Calculated properties

GGA-PBE predicts that LuYTa₂O₈ (C2, #5) (remark: without LO-TO splitting) has an ω_max(Γ) of 793 cm-1. DFT-LDA predicts that Pt₃Hg₃ZnSn (Pmm2, #25) has an average volume per atom of 18 Å^3/atom. r²SCAN gives hexagonal vanadium disilicide ((101̄0) in-plane biaxial strain of -3%) an electronic DOS in a window of about ±0.2 eV centered on the Fermi energy of 0.495 states/eV per atom, an energy difference ΔE with respect to the unstrained lattice of 37.45 meV per atom and a ⟨σ_∥⟩ (tension positive) of -16.96 GPa. LAK predicts that cubic trivanadium silicide (under 4 GPa) has an average volume per atom of 13 Å^3/atom. In experiments on V3Si (Pm-3n) at ambient pressure, the volume is 13.24 Å³/atom (diffraction).